{"compound": "Bi2FeAlO6", "space_group": "R3", "method": "DFT-r2SCAN", "remark": "not the ground state", "average volume per atom [Å3/atom]": 11.8}
{"compound": "Cu4Zn", "space_group": "P-6m2", "system": "+3.6% shear deformation between [0001] and [11-20]", "method": "PET-OMAD-S (machine-learned potential)", "ΔE vs. the undeformed cell [meV atom⁻¹]": 2.134, "σ_shear [GPa]": 1.622}
{"compound": "SnCO4", "space_group": "I-4", "system": "(001)-plane biaxial strain: -1.2%", "method": "PBE0@PBE", "theoretical bandgap [eV]": 5.10}
{"compound": "rhombohedral KNbO3", "space_group": "R3m", "experiment": "KNbO3 (perovskite, Amm2): bulk modulus 138 GPa", "method": "PET-OMAD-S (machine-learned potential)", "compression modulus [GPa]": 123}
{"compound": "spinel GeFe2O4", "system": "(110)-plane biaxial strain: +2.4%", "method": "MACE-MPA-0 (machine-learned potential)", "ΔE vs. the undeformed cell [meV atom⁻¹]": 8.683, "mean in-plane stress (negative in compression) [GPa]": 5.240}
{"compound": "ScAg2NiF7", "space_group": "Imma", "method": "PBE+U", "net magnetic moment μ [μB/atom]": 0.00}
{"compound": "Hf4Si3Ge", "space_group": "Cmmm", "method": "LAK", "remark": "doubtful: it includes the strain energy of another functional's geometry", "E_form [eV per atom]": -0.30}
{"compound": "Sr3Ca3Au2ZnHg", "space_group": "Amm2", "method": "DFT-PBEsol", "average DOS within approximately ±0.2 eV of the Fermi level [states/eV per atom]": 0.576}
{"compound": "delta-AuSn", "space_group": "P63/mmc", "method": "WC", "average DOS within approximately ±0.2 eV of the Fermi level [states/eV per atom]": 0.318, "average band velocity magnitude at EF [10⁵ m/s]": 11.40}
{"compound": "Li2CdSrH6", "space_group": "P4/mmm", "method": "DFT-PBE", "E_form [eV per atom]": -0.06}
{"compound": "Tl2SrPbI6", "space_group": "C2/m", "system": "(001)-plane biaxial strain: -3%", "method": "DFT-PBEsol", "average volume per atom [Å3/atom]": 39.2}
{"compound": "hcp palladium", "space_group": "P6_3/mmc", "system": "(10-10)-plane biaxial strain: +2%", "method": "DFT-r2SCAN", "average DOS within approximately ±0.2 eV of the Fermi level [states/eV per atom]": 1.998, "average band velocity magnitude at EF [10⁵ m/s]": 2.836, "mean in-plane stress (negative in compression) [GPa]": 3.487}
{"compound": "zinc-blende gallium monoarsenide", "space_group": "F-43m", "system": "(110)-plane biaxial strain: +1%", "experiment": "unstrained GaAs (F-43m): volume 22.59 Å³/atom (diffraction)", "method": "MACE-MPA-0 (machine-learned potential)", "average volume per atom [Å3/atom]": 24.0}
{"compound": "GeSiO4", "space_group": "Cmmm", "method": "PET-OMat-S (machine-learned potential)", "minimum optical phonon frequency ω_min at the Γ point (imaginary modes negative) [cm⁻¹]": 143.3}
{"compound": "LaAlGa2O6", "space_group": "R3", "method": "MACE-MPA-0 (machine-learned potential)", "elastic modulus C44 [GPa]": 50.49, "Hill-averaged Poisson ratio": 0.329, "longitudinal sound velocity vl (polycrystalline) [km/s]": 6.495, "shear sound speed (polycrystalline) [km/s]": 3.280, "θD from elastic constants [K]": 489.7}
{"compound": "Ga3PAs2", "space_group": "P3m1", "method": "PBE0", "theoretical Eg^dir [eV]": 2.556}
{"compound": "Al4P2AsSb", "space_group": "Pmm2", "system": "pressurized to 1.5 GPa", "method": "PBE+D3", "average volume per atom [Å3/atom]": 22.8}
{"compound": "SnO (tin(II) oxide)", "system": "2D form, uniaxial Δa/a0 = +1% at fixed transverse dimensions, with a the shortest lattice vector", "method": "DFT-PBEsol", "theoretical Eg^dir [eV]": 3.105}
{"compound": "AuCuSnBi", "space_group": "P3m1", "method": "PET-OMat-S (machine-learned potential)", "shear modulus (VRH average) [GPa]": 15.35, "Young's modulus E in the Hill approximation [GPa]": 42.91, "elastic modulus C11 [GPa]": 86.71, "elastic modulus C12 [GPa]": 64.85, "elastic modulus C13 [GPa]": 54.27, "elastic modulus C33 [GPa]": 108.5}
{"compound": "TaNb2N3", "space_group": "P2_1/m", "system": "[001] axis strained uniaxially by -1%", "method": "PET-OMat-S (machine-learned potential)", "ΔE vs. the undeformed cell [meV atom⁻¹]": 0.709, "stress along the uniaxial loading direction (positive for tension) [GPa]": -2.138}
{"compound": "Ru3PtRh2", "space_group": "P3m1", "method": "PET-OMat-S (machine-learned potential)", "average volume per atom [Å3/atom]": 14.2}
{"compound": "Si3C5", "system": "2D form, biaxially strained in plane by -1.6%", "method": "DFT-PBEsol", "ΔE vs. the undeformed cell [meV atom⁻¹]": 9.856, "average in-plane stress σ2D (+ tensile, − compressive) [N/m]": -5.005}
{"compound": "TiTaRu2", "space_group": "P4/mmm", "method": "DFT-r2SCAN", "minimum optical phonon frequency ω_min at the Γ point (imaginary modes negative) [cm⁻¹]": 126.2}
{"compound": "tetragonal strontium tin oxide", "method": "DFT (LDA)", "remark": "doubtful: it includes the strain energy of another functional's geometry", "E_form [eV per atom]": -2.57}
{"compound": "Na2FeGeO4", "space_group": "Pmn2_1", "method": "DFT-r2SCAN", "net magnetic moment μ [μB/atom]": 0.50}
{"compound": "germanium-II", "experiment": "Ge (Fd-3m): bulk modulus 75.8 GPa", "method": "GFN1-xTB (tight binding)", "compression modulus [GPa]": 102}
{"compound": "SbSeBr (antimony selenide bromide)", "space_group": "Pnma", "experiment": "band gap 1.84 eV (SbSI type)", "method": "MS2", "theoretical bandgap [eV]": 1.38}
{"compound": "DyEuOsB2", "space_group": "Pnma", "method": "PBE+U", "average volume per atom [Å3/atom]": 19.4}
{"compound": "MgIn2N2F2", "space_group": "F-43m", "method": "SevenNet-0 (machine-learned potential)", "E_form [eV per atom]": -0.91}
{"compound": "TaWSi4", "space_group": "Cmmm", "method": "DFT-r2SCAN", "minimum optical phonon frequency ω_min at the Γ point (imaginary modes negative) [cm⁻¹]": 147.4}
{"compound": "Hf3Bi2S3", "space_group": "P-62m", "method": "PET-OMAD-S (machine-learned potential)", "average volume per atom [Å3/atom]": 23.3}
{"compound": "In4Se3S", "space_group": "P3m1", "method": "r2SCAN+D4", "theoretical Eg^dir [eV]": 0.953}